CeNi2B2C (I4/mmm): calculated and measured properties

Band gap
- calculated, r2SCAN-L: 0.00 eV
- calculated, rSCAN: 0.00 eV
- calculated, PBEsol: 0.00 eV
- calculated, LDA: 0.00 eV
- calculated, rev-vdW-DF2: 0.00 eV
- calculated, PBEsol+SOC: 0.00 eV
- calculated, r²SCAN: 0.00 eV
- experiment: 0 eV (LuNi2B2C type, a metal, no gap)

Lattice constant c
- calculated, PBEsol: 10.1 Å
- experiment: 10.227 Å (298 K)
- experiment: 10.251 Å (298 K)
- experiment: 10.224 Å (diffraction)

Lattice constant a
- calculated, PBEsol: 3.591 Å
- experiment: 3.637 Å (diffraction)
- experiment: 3.638 Å (298 K)
- experiment: 3.645 Å (298 K)